Simulation summary

With BEEF-vdW, we obtain for CePt (Cmcm, no. 63) a cell length a of 3.877 Å, a b-axis length of 11.168 Å and a c-axis lattice parameter of 4.491 Å. Experimentally, CePt (Cmcm) has a = 3.884, b = 10.845, c = 4.516 Å (diffraction, on the paper's own axes). Calculations on InF3 (R-3c, no. 167) with revPBE+D3 yield a cell length a of 5.347 Å and a c-axis lattice parameter of 14.809 Å. As measured, it has a = 5.419, c = 14.43 Å (VF3 type). Calculations on BaSO4 (Pnma, no. 62) with vdW-DF-cx yield a cell length a of 8.867 Å, a b-axis length of 5.416 Å and a c-axis lattice parameter of 7.139 Å. Experimentally, it has a = 8.886, b = 5.455, c = 7.16 Å (single crystal, 300 K, single-crystal X-ray diffraction, on the paper's own axes). Calculations on cubic Laves phase NbCo2 with revPBE yield a cell length a of 6.764 Å. Experiment gives NbCo2 (Fd-3m) a = 6.758 Å (C15 Cu2Mg type). Calculations on Ag8SiS6 (Pna21) with vdW-DF2 (remark: it relaxed far from the starting structure) yield a cell length a of 15.795 Å, a b-axis length of 7.885 Å and a c-axis lattice parameter of 11.102 Å. Experimentally, it has a = 15.024, b = 7.428, c = 10.533 Å (diffraction, on the paper's own axes). Calculations on rutile OsO2 with GGA-PBE yield a cell length a of 4.508 Å and a c-axis lattice parameter of 3.207 Å. In experiments on OsO2 (P42/mnm), a = 4.51, c = 3.19 Å (tetragonal). Calculations on KAsSe2 (Cc, no. 9) with GGA-PBE yield a cell length a of 7.917 Å, a b-axis length of 11.254 Å, a c-axis lattice parameter of 12.884 Å and a ∠(a, c) of 107.25 deg. Calculations on Cs2SO4 (Pnma) with r²SCAN yield a cell length a of 8.281 Å and a c-axis lattice parameter of 10.959 Å. Measurements on it find a = 8.218, b = 6.244, c = 10.916 Å (diffraction, on the paper's own axes). With optB88-vdW, we obtain for Heusler Pd2MnSn a cell length a of 6.416 Å. When it is measured, a = 6.383 Å (L2_1). Calculations on ω-WB2 with HSE06+D3 yield a cell length a of 2.976 Å and a c-axis lattice parameter of 13.786 Å. In the lab, WB2 (P63/mmc) shows a = 2.986, c = 13.887 Å (polycrystal, Guinier X-ray powder diffraction). Calculations on cattierite (CoS2) with vdW-DF3-opt2 yield a cell length a of 5.466 Å. In experiments on it, a = 5.535 Å. With optB86b-vdW, we obtain for CrP4 (C2/c, no. 15) a cell length a of 5.193 Å, a b-axis length of 10.726 Å, a c-axis lattice parameter of 5.693 Å and a ∠(a, c) of 110.31 deg. In experiments on it, a = 5.192, b = 10.761, c = 5.77 Å (powder X-ray diffraction, on the paper's own axes). With GGA-PBEsol, we obtain for Cs3Sb2Br9 (P-3m1, no. 164) a cell length a of 7.850 Å and a c-axis lattice parameter of 9.663 Å. In experiments on it, a = 7.902, c = 9.712 Å (layered vacancy-ordered perovskite, 300 K, powder XRD). With LAK, we obtain for cubic Laves phase ScCo2 a cell length a of 7.060 Å. In experiments on it, a = 6.928 Å (MgCu2 type). With revPBE+D3, we obtain for La3CuO2S3 (Pnma) a cell length a of 13.909 Å, a b-axis length of 3.894 Å and a c-axis lattice parameter of 12.368 Å. Experimentally, La3CuO2S3 (Pnma) has a = 14.032, b = 3.934, c = 12.521 Å (diffraction, on the paper's own axes). With BLYP, we obtain for Cs2Ba3(P2O7)2 (P212121, no. 19) a cell length a of 9.165 Å, a b-axis length of 10.052 Å and a c-axis lattice parameter of 19.159 Å. When it is measured, a = 9.017, b = 9.606, c = 18.689 Å (296 K, diffraction, on the paper's own axes). With rev-vdW-DF2, we obtain for LiNbO3-type LiTaO3 a cell length a of 5.154 Å and a c-axis lattice parameter of 13.848 Å. When it is measured, a = 5.153, c = 13.78 Å (rhombohedral perovskite). Calculations on V5Ge3 (I4/mcm, no. 140) with rev-vdW-DF2 yield a cell length a of 9.526 Å and a c-axis lattice parameter of 4.811 Å. Experiment gives V5Ge3 (I4/mcm) a = 9.55, c = 4.83 Å (W5Si3 type). Calculations on Cd4As2Br3 (Pa-3, no. 205) with vdW-DF3-opt2 yield a cell length a of 12.685 Å. In experiments on it, a = 12.625 Å (150 K, diffraction). Calculations on δ-MoN (P63mc, no. 186) with r²SCAN yield a cell length a of 5.735 Å and a c-axis lattice parameter of 5.642 Å. As measured, it has a = 5.725, c = 5.608 Å (hexagonal, N superlattice). Calculations on Cr5Ge3 (I4/mcm, no. 140) with vdW-DF3-opt2 yield a cell length a of 9.259 Å and a c-axis lattice parameter of 4.677 Å. When Cr5Ge3 (I4/mcm) is measured, a = 9.41, c = 4.78 Å (tetragonal). With AM05, we obtain for alpha-ThC2 (C2/c, no. 15) a cell length a of 6.662 Å, a b-axis length of 4.218 Å, a c-axis lattice parameter of 6.634 Å and a ∠(a, c) of 103.70 deg. In experiments on ThC2 (C2/c), a = 6.691, b = 4.231, c = 6.744 Å (monoclinic C2/c, powder, on the paper's own axes). Calculations on TeI4 (I41/amd, no. 141) with r2SCAN-L yield a cell length a of 17.340 Å and a c-axis lattice parameter of 12.080 Å. Experiment gives it a = 16.12, c = 11.2 Å (tetragonal, X-ray diffraction). Calculations on KCu4AsS4 (P21) with rev-vdW-DF2 yield a cell length a of 6.499 Å, a b-axis length of 6.382 Å, a c-axis lattice parameter of 9.562 Å and a ∠(a, c) of 102.48 deg. With r2SCAN+D3, we obtain for CoSb2O6 (P42/mnm, no. 136) a cell length a of 4.648 Å and a c-axis lattice parameter of 9.311 Å. In experiments on CoSb2O6 (P42/mnm), a = 4.649, c = 9.276 Å (powder, neutron diffraction). Calculations on kesterite Cu2ZnGeSe4 with rVV10 yield a cell length a of 5.709 Å and a c-axis lattice parameter of 11.332 Å. As measured, it has a = 5.609, c = 11.043 Å (295 K, neutron powder Rietveld refinement). Calculations on marcasite-type RuP2 (Pnnm) with PBE0 yield a cell length a of 5.091 Å, a b-axis length of 5.878 Å and a c-axis lattice parameter of 2.859 Å. In experiments on it, a = 5.117, b = 5.891, c = 2.871 Å (diffraction, on the paper's own axes). Calculations on alpha-MnAs (P63/mmc, no. 194) with SCAN yield a cell length a of 3.736 Å and a c-axis lattice parameter of 5.634 Å. In experiments on it, a = 3.716, c = 5.704 Å (hexagonal). Calculations on trigonal Te (P3121) with revPBE+D3 yield a cell length a of 4.237 Å and a c-axis lattice parameter of 5.972 Å. Experimentally, Te (P3121) has a = 4.456, c = 5.927 Å (hexagonal A8, 293 K). Calculations on beta-FeSO4 with GGA-PBEsol yield a cell length a of 8.690 Å, a b-axis length of 6.693 Å and a c-axis lattice parameter of 4.815 Å. In experiments on it, a = 8.704, b = 6.801, c = 4.787 Å (293 K, diffraction, on the paper's own axes). With HSE, we obtain for L12 TaRh3 a cell length a of 3.848 Å. In the lab, it shows a = 3.86 Å (L1_2). With DFT-LDA, we obtain for wurtzite-stannite Cu2CdGeS4 (Pmn21) a cell length a of 7.548 Å, a b-axis length of 6.423 Å and a c-axis lattice parameter of 6.182 Å. In experiments on it, a = 7.692, b = 6.555, c = 6.299 Å (diffraction, on the paper's own axes).